Computed values

We ran PBEsol on 36H-SiC (space group P3m1) ((0001)-plane biaxial strain: -2.25%) and found that its mean atomic volume is 9.9 Å³/atom. In the lab, unstrained SiC (P3m1) shows a volume of 10.33 Å³/atom (diffraction).

We ran r²SCAN+rVV10 on Sc2PtCu2 (space group I4/mmm) and found that its mean atomic volume is 15.8 Å³/atom.

We ran PBEsol+DMFT on CoPt (space group Amm2) and found that its largest paramagnetic-state d-shell local moment at long times is 1.427 Bohr magnetons, its maximum instantaneous local moment of a d shell is 1.857 Bohr magnetons and its m*/m_band is 2.859.

We ran PET-MAD-S 1.6 (machine-learned potential) on PbSi8C (space group R3m) and found that its lowest q = 0 optical phonon frequency ν_opt (minus sign if imaginary) is 40.48 cm⁻¹.